Computed values

intermetallic BaSrZnPb in F$\bar{4}$3m, cubic, element: Sr / a learned potential, harmonic, on a structure that the potential relaxed and DFT didn't / lowest zone-center optical phonon frequency (MLIP, imaginary shown as negative): 65 cm^-1 / MLIP highest zone-center phonon frequency without the non-analytical correction: 103 cm^-1 / minimum phonon frequency over cell-doubling q-points with a machine-learned interatomic potential (negative values denote imaginary frequencies): 31 cm^-1 / MLIP minimum phonon frequency ω$_{min}$ (negative if imaginary, otherwise 0): 0 cm^-1 / MLIP maximum phonon frequency: 114 cm^-1 / first moment of the normalised phonon DOS from a machine-learned potential: 75 cm^-1
HfSiS in P4/nmm, tetragonal, element: Si / a learned potential, harmonic, on a structure that the potential relaxed and DFT didn't / lowest zone-center optical phonon frequency (MLIP, imaginary shown as negative): 105 cm^-1 / MLIP highest zone-center phonon frequency without the non-analytical correction: 355 cm^-1 / minimum phonon frequency over cell-doubling q-points with a machine-learned interatomic potential (negative values denote imaginary frequencies): 64 cm^-1 / MLIP minimum phonon frequency ω$_{min}$ (negative if imaginary, otherwise 0): 0 cm^-1 / MLIP maximum phonon frequency: 417 cm^-1 / first moment of the normalised phonon DOS from a machine-learned potential: 251 cm^-1
TaNbN2I2 in Pmm2 / PET-MAD, harmonic, on a structure that the potential relaxed and DFT didn't / lowest zone-center optical phonon frequency (MLIP, imaginary shown as negative): 56 cm^-1 / MLIP highest zone-center phonon frequency without the non-analytical correction: 607 cm^-1 / minimum phonon frequency over cell-doubling q-points with a machine-learned interatomic potential (negative values denote imaginary frequencies): 17 cm^-1 / MLIP minimum phonon frequency ω$_{min}$ (negative if imaginary, otherwise 0): 0 cm^-1 / MLIP maximum phonon frequency: 648 cm^-1 / first moment of the normalised phonon DOS from a machine-learned potential: 253 cm^-1
BiTi$_{2}$NCl$_{2}$ in P$\bar{3}$m1, trigonal / PET-MAD, harmonic, on a structure that the potential relaxed and DFT didn't / lowest zone-center optical phonon frequency (MLIP, imaginary shown as negative): 13 cm^-1 / MLIP highest zone-center phonon frequency without the non-analytical correction: 520 cm^-1 / minimum phonon frequency over cell-doubling q-points with a machine-learned interatomic potential (negative values denote imaginary frequencies): -54 cm^-1 / MLIP minimum phonon frequency ω$_{min}$ (negative if imaginary, otherwise 0): -54 cm^-1 / MLIP maximum phonon frequency: 526 cm^-1
La2In in Cmmm / PET-OMat, harmonic, on a structure that the potential relaxed and DFT didn't / lowest zone-center optical phonon frequency (MLIP, imaginary shown as negative): -22 cm^-1 / MLIP highest zone-center phonon frequency without the non-analytical correction: 106 cm^-1 / minimum phonon frequency over cell-doubling q-points with a machine-learned interatomic potential (negative values denote imaginary frequencies): -79 cm^-1 / MLIP minimum phonon frequency ω$_{min}$ (negative if imaginary, otherwise 0): -79 cm^-1 / MLIP maximum phonon frequency: 106 cm^-1
LiCoP in P4/nmm / a learned potential, harmonic, on a structure that the potential relaxed and DFT didn't / lowest zone-center optical phonon frequency (MLIP, imaginary shown as negative): 213 cm^-1 / MLIP highest zone-center phonon frequency without the non-analytical correction: 408 cm^-1 / minimum phonon frequency over cell-doubling q-points with a machine-learned interatomic potential (negative values denote imaginary frequencies): 56 cm^-1 / MLIP minimum phonon frequency ω$_{min}$ (negative if imaginary, otherwise 0): 0 cm^-1 / MLIP maximum phonon frequency: 419 cm^-1 / first moment of the normalised phonon DOS from a machine-learned potential: 281 cm^-1
LiWO$_{4}$H in P2$_{1}$/c, monoclinic / a learned potential, harmonic, on a structure that the potential relaxed and DFT didn't / lowest zone-center optical phonon frequency (MLIP, imaginary shown as negative): 37 cm^-1 / MLIP highest zone-center phonon frequency without the non-analytical correction: 3665 cm^-1 / minimum phonon frequency over cell-doubling q-points with a machine-learned interatomic potential (negative values denote imaginary frequencies): 23 cm^-1 / MLIP minimum phonon frequency ω$_{min}$ (negative if imaginary, otherwise 0): 0 cm^-1 / MLIP maximum phonon frequency: 3667 cm^-1 / first moment of the normalised phonon DOS from a machine-learned potential: 585 cm^-1
K$_{3}$CuSi$_{4}$ (potassium copper silicide) in Cmcm, orthorhombic / a learned potential, harmonic, on a structure that the potential relaxed and DFT didn't / lowest zone-center optical phonon frequency (MLIP, imaginary shown as negative): -89 cm^-1 / MLIP highest zone-center phonon frequency without the non-analytical correction: 478 cm^-1 / minimum phonon frequency over cell-doubling q-points with a machine-learned interatomic potential (negative values denote imaginary frequencies): -85 cm^-1 / MLIP minimum phonon frequency ω$_{min}$ (negative if imaginary, otherwise 0): -89 cm^-1 / MLIP maximum phonon frequency: 479 cm^-1
BaNb$_{2}$Si$_{3}$O$_{12}$ in P2$_{1}$3, cubic / a learned potential, harmonic, on a structure that the potential relaxed and DFT didn't / lowest zone-center optical phonon frequency (MLIP, imaginary shown as negative): 54 cm^-1 / MLIP highest zone-center phonon frequency without the non-analytical correction: 1149 cm^-1 / minimum phonon frequency over cell-doubling q-points with a machine-learned interatomic potential (negative values denote imaginary frequencies): 53 cm^-1 / MLIP minimum phonon frequency ω$_{min}$ (negative if imaginary, otherwise 0): 0 cm^-1 / MLIP maximum phonon frequency: 1155 cm^-1 / first moment of the normalised phonon DOS from a machine-learned potential: 458 cm^-1
YBC in C2/m / a learned potential, harmonic, on a structure that the potential relaxed and DFT didn't / lowest zone-center optical phonon frequency (MLIP, imaginary shown as negative): 130 cm^-1 / MLIP highest zone-center phonon frequency without the non-analytical correction: 1441 cm^-1 / minimum phonon frequency over cell-doubling q-points with a machine-learned interatomic potential (negative values denote imaginary frequencies): 34 cm^-1 / MLIP minimum phonon frequency ω$_{min}$ (negative if imaginary, otherwise 0): 0 cm^-1 / MLIP maximum phonon frequency: 1441 cm^-1 / first moment of the normalised phonon DOS from a machine-learned potential: 450 cm^-1
CaZrF6 in C2/m / a learned potential, harmonic, on a structure that the potential relaxed and DFT didn't / lowest zone-center optical phonon frequency (MLIP, imaginary shown as negative): 70 cm^-1 / MLIP highest zone-center phonon frequency without the non-analytical correction: 606 cm^-1 / minimum phonon frequency over cell-doubling q-points with a machine-learned interatomic potential (negative values denote imaginary frequencies): -36 cm^-1 / MLIP minimum phonon frequency ω$_{min}$ (negative if imaginary, otherwise 0): -36 cm^-1 / MLIP maximum phonon frequency: 674 cm^-1 [measured: CaZrF6 (Fm-3m): highest zone-centre phonon 637 cm⁻¹ (powder, 295 K, micro-Raman)]
ScNbRhH2 in P4/nmm, element: H / a learned potential, harmonic, on a structure that the potential relaxed and DFT didn't / lowest zone-center optical phonon frequency (MLIP, imaginary shown as negative): 73 cm^-1 / MLIP highest zone-center phonon frequency without the non-analytical correction: 1305 cm^-1 / minimum phonon frequency over cell-doubling q-points with a machine-learned interatomic potential (negative values denote imaginary frequencies): 43 cm^-1 / MLIP minimum phonon frequency ω$_{min}$ (negative if imaginary, otherwise 0): 0 cm^-1 / MLIP maximum phonon frequency: 1315 cm^-1 / first moment of the normalised phonon DOS from a machine-learned potential: 597 cm^-1
Ca3CoScO6 in R-3c, element: Ca / a learned potential, harmonic, on a structure that the potential relaxed and DFT didn't / lowest zone-center optical phonon frequency (MLIP, imaginary shown as negative): 170 cm^-1 / MLIP highest zone-center phonon frequency without the non-analytical correction: 649 cm^-1 / minimum phonon frequency over cell-doubling q-points with a machine-learned interatomic potential (negative values denote imaginary frequencies): 105 cm^-1 / MLIP minimum phonon frequency ω$_{min}$ (negative if imaginary, otherwise 0): 0 cm^-1 / MLIP maximum phonon frequency: 681 cm^-1 / first moment of the normalised phonon DOS from a machine-learned potential: 361 cm^-1
Na4HgTlSb in R3m / PET-OMAD, harmonic (on a structure that the potential relaxed and DFT didn't) / lowest zone-center optical phonon frequency (MLIP, imaginary shown as negative): 32 cm^-1 / MLIP highest zone-center phonon frequency without the non-analytical correction: 199 cm^-1 / minimum phonon frequency over cell-doubling q-points with a machine-learned interatomic potential (negative values denote imaginary frequencies): 17 cm^-1 / MLIP minimum phonon frequency ω$_{min}$ (negative if imaginary, otherwise 0): 0 cm^-1 / MLIP maximum phonon frequency: 204 cm^-1 / first moment of the normalised phonon DOS from a machine-learned potential: 97 cm^-1
intermetallic Y$_{3}$Ir in Pnma, orthorhombic / a learned potential, harmonic, on a structure that the potential relaxed and DFT didn't / lowest zone-center optical phonon frequency (MLIP, imaginary shown as negative): 15 cm^-1 / MLIP highest zone-center phonon frequency without the non-analytical correction: 197 cm^-1 / minimum phonon frequency over cell-doubling q-points with a machine-learned interatomic potential (negative values denote imaginary frequencies): 24 cm^-1 / MLIP minimum phonon frequency ω$_{min}$ (negative if imaginary, otherwise 0): 0 cm^-1 / MLIP maximum phonon frequency: 198 cm^-1 / first moment of the normalised phonon DOS from a machine-learned potential: 117 cm^-1
CdB$_{21}$N$_{21}$ in P$\bar{6}$, hexagonal, element: Cd / a learned potential, harmonic, on a structure that the potential relaxed and DFT didn't / lowest zone-center optical phonon frequency (MLIP, imaginary shown as negative): 3 cm^-1 / MLIP highest zone-center phonon frequency without the non-analytical correction: 1428 cm^-1 / minimum phonon frequency over cell-doubling q-points with a machine-learned interatomic potential (negative values denote imaginary frequencies): -1 cm^-1 / MLIP maximum phonon frequency: 1653 cm^-1
KPt$_{2}$Te$_{2}$ (potassium platinum telluride) in I4/mmm, tetragonal, element: Te / a learned potential, harmonic, on a structure that the potential relaxed and DFT didn't / lowest zone-center optical phonon frequency (MLIP, imaginary shown as negative): -48 cm^-1 / MLIP highest zone-center phonon frequency without the non-analytical correction: 155 cm^-1 / minimum phonon frequency over cell-doubling q-points with a machine-learned interatomic potential (negative values denote imaginary frequencies): -47 cm^-1 / MLIP minimum phonon frequency ω$_{min}$ (negative if imaginary, otherwise 0): -57 cm^-1 / MLIP maximum phonon frequency: 156 cm^-1
potassium iodate in P$\bar{4}$2$_{1}$c, tetragonal / a learned potential, harmonic, on a structure that the potential relaxed and DFT didn't / lowest zone-center optical phonon frequency (MLIP, imaginary shown as negative): -26 cm^-1 / MLIP highest zone-center phonon frequency without the non-analytical correction: 823 cm^-1 / minimum phonon frequency over cell-doubling q-points with a machine-learned interatomic potential (negative values denote imaginary frequencies): -20 cm^-1 / MLIP minimum phonon frequency ω$_{min}$ (negative if imaginary, otherwise 0): -26 cm^-1 / MLIP maximum phonon frequency: 838 cm^-1
intermetallic BaCu in P6$_{3}$/mmc, hexagonal, element: Ba / PET-MAD, harmonic (on a structure that the potential relaxed and DFT didn't) / lowest zone-center optical phonon frequency (MLIP, imaginary shown as negative): 14 cm^-1 / MLIP highest zone-center phonon frequency without the non-analytical correction: 137 cm^-1 / minimum phonon frequency over cell-doubling q-points with a machine-learned interatomic potential (negative values denote imaginary frequencies): 9 cm^-1 / MLIP minimum phonon frequency ω$_{min}$ (negative if imaginary, otherwise 0): 0 cm^-1 / MLIP maximum phonon frequency: 147 cm^-1 / first moment of the normalised phonon DOS from a machine-learned potential: 88 cm^-1
Rh5Cd2In37 in P422 / a learned potential, harmonic, on a structure that the potential relaxed and DFT didn't / lowest zone-center optical phonon frequency (MLIP, imaginary shown as negative): -14 cm^-1 / MLIP highest zone-center phonon frequency without the non-analytical correction: 192 cm^-1 / minimum phonon frequency over cell-doubling q-points with a machine-learned interatomic potential (negative values denote imaginary frequencies): -14 cm^-1 / MLIP minimum phonon frequency ω$_{min}$ (negative if imaginary, otherwise 0): -14 cm^-1 / MLIP maximum phonon frequency: 194 cm^-1
Sr3RuC4N4 in P1 / a learned potential, harmonic, on a structure that the potential relaxed and DFT didn't / lowest zone-center optical phonon frequency (MLIP, imaginary shown as negative): 65 cm^-1 / MLIP highest zone-center phonon frequency without the non-analytical correction: 1939 cm^-1 / minimum phonon frequency over cell-doubling q-points with a machine-learned interatomic potential (negative values denote imaginary frequencies): 23 cm^-1 / MLIP minimum phonon frequency ω$_{min}$ (negative if imaginary, otherwise 0): 0 cm^-1 / MLIP maximum phonon frequency: 1962 cm^-1 / first moment of the normalised phonon DOS from a machine-learned potential: 448 cm^-1
intermetallic LaPd$_{3}$Pt$_{2}$ in P6/mmm, hexagonal, element: La / PET-MAD, harmonic (on a structure that the potential relaxed and DFT didn't) / lowest zone-center optical phonon frequency (MLIP, imaginary shown as negative): 47 cm^-1 / MLIP highest zone-center phonon frequency without the non-analytical correction: 254 cm^-1 / minimum phonon frequency over cell-doubling q-points with a machine-learned interatomic potential (negative values denote imaginary frequencies): 7 cm^-1 / MLIP minimum phonon frequency ω$_{min}$ (negative if imaginary, otherwise 0): 0 cm^-1 / MLIP maximum phonon frequency: 264 cm^-1 / first moment of the normalised phonon DOS from a machine-learned potential: 116 cm^-1
molybdic anhydride in P$\bar{6}$2m, hexagonal / a learned potential, harmonic, on a structure that the potential relaxed and DFT didn't / lowest zone-center optical phonon frequency (MLIP, imaginary shown as negative): -157 cm^-1 / MLIP highest zone-center phonon frequency without the non-analytical correction: 1006 cm^-1 / minimum phonon frequency over cell-doubling q-points with a machine-learned interatomic potential (negative values denote imaginary frequencies): -119 cm^-1 / MLIP minimum phonon frequency ω$_{min}$ (negative if imaginary, otherwise 0): -157 cm^-1 / MLIP maximum phonon frequency: 1019 cm^-1 [measured: MoO3 (orthorhombic alpha, Pnma): highest zone-centre phonon 996 cm⁻¹ (300 K, micro-Raman)]
lithium metaborate in I$\bar{4}$2d, tetragonal / PET-MAD, harmonic (on a structure that the potential relaxed and DFT didn't) / lowest zone-center optical phonon frequency (MLIP, imaginary shown as negative): 303 cm^-1 / MLIP highest zone-center phonon frequency without the non-analytical correction: 961 cm^-1 / minimum phonon frequency over cell-doubling q-points with a machine-learned interatomic potential (negative values denote imaginary frequencies): 154 cm^-1 / MLIP minimum phonon frequency ω$_{min}$ (negative if imaginary, otherwise 0): 0 cm^-1 / MLIP maximum phonon frequency: 1227 cm^-1 / first moment of the normalised phonon DOS from a machine-learned potential: 607 cm^-1